Simulation summary

rhombohedral As2Te2Se (R-3m)
functional: hybrid DFT (HSE06)
calculated least direct gap: 0.90 eV

monoclinic zirconia (C2/m)
functional: hybrid DFT (HSE06)
remark: without LO-TO splitting
top optical phonon: 822 cm⁻¹
measured: ZrO2 (monoclinic, P21/c): highest zone-centre phonon = 753 cm⁻¹ (powder, Raman spectroscopy)

orthorhombic BaAg4Se3 (Cmcm)
functional: phonons at Γ and the response to a field (r²SCAN+rVV10)
polar phonon's effective energy: 12 meV

Ag2GaBSe4 (I-4)
functional: hybrid DFT (HSE06)
least vertical distance from the electrons' band to the next, near its edge, in HSE06, up to 5 eV: 0.94 eV

orthorhombic Mg2AsN3 (Cmc2_1), (100)-oriented surface
functional: r²SCAN+rVV10
surface energy: 1.64 J/m²

TaCoB2 (Pnma)
functional: DFT-PBEsol
shear modulus: 192 GPa
Young's modulus: 480 GPa

orthorhombic YFe5Ga7 (Imm2)
functional: r²SCAN, from the optical spectrum
plasma energy of the free electrons: 3.49 eV

Dy2Ti2O7 (Fd-3m)
functional: DFT (r2SCAN)
energy of formation: -3.67 eV per atom

Ca2ScSbO6 (P21/c)
functional: DFT (r2SCAN)
lattice thermal conductivity in r2SCAN at 300 K in the best direction: 7.41 W/(m K)

Sc4GaS3 (R-3m)
functional: DFT (r2SCAN)
energy of formation: -1.73 eV per atom

orthorhombic La3BiO7 (Cmcm)
functional: HSE06 with spin-orbit coupling where it matters, over all directions
mean electron mass: 0.78 electron masses

Be4TeO7 (F-43m)
functional: DD-r²SCANH with spin-orbit coupling
excess of the least direct gap over the band gap by DD-r2SCANH: 0.00 eV

hexagonal CaNi6Si4 (P-6m2)
functional: DFT (r2SCAN)
resistivity at 300 K: 25.7 μΩ cm

ScInTe3 (R3c), (11-23) surface
functional: r²SCAN+rVV10
surface energy: 0.45 J/m²

cubic Mg3Pd4Bi (Im-3m)
functional: r²SCAN, from the optical spectrum
plasma energy of the free electrons: 6.03 eV

trigonal CdInAsS (P3m1)
functional: hybrid DFT (HSE06)
calculated band gap: 1.01 eV

Ga4GeSb2Te (I-42m), temperature: 600, bands: hse06, carriers: holes, doping: 19
functional: strained cells' stresses (r²SCAN+rVV10)
longitudinal modulus, as AMSET was given it: 99 GPa

cubic Ni4TiGeO8 (F-43m), (311)-oriented surface
functional: r²SCAN+U
surface energy: 1.80 J/m²

Tb2NiSi2 (C2/m)
functional: Meep, on r²SCAN
wire-grid extinction ratio at 365 nm: 29.0 dB
wire-grid transmittance at 365 nm: 65 %

orthorhombic TmNiGe (Pnma)
functional: r²SCAN, from the optical spectrum
plasma energy of the free electrons: 3.73 eV

Mg4Te3Se (P-43m)
functional: hybrid DFT (HSE06)
calculated band gap: 3.00 eV

rhombohedral Mg3MoO6 (R-3)
functional: hybrid DFT (HSE06)
calculated band gap: 3.82 eV

rhombohedral ZnGaAsS (R3m)
functional: hybrid DFT (HSE06)
calculated least direct gap: 0.89 eV
density: 4.66 g/cm³
energy above competing phases: 31 meV/atom

γ-yttrium disilicate
functional: r²SCAN, of the electrons alone, at long wavelengths
birefringence: 0.055
refractive index: 1.757
measured: Y2Si2O7 (phase not stated): refractive index = 1.731 (at 589 nm, least principal value)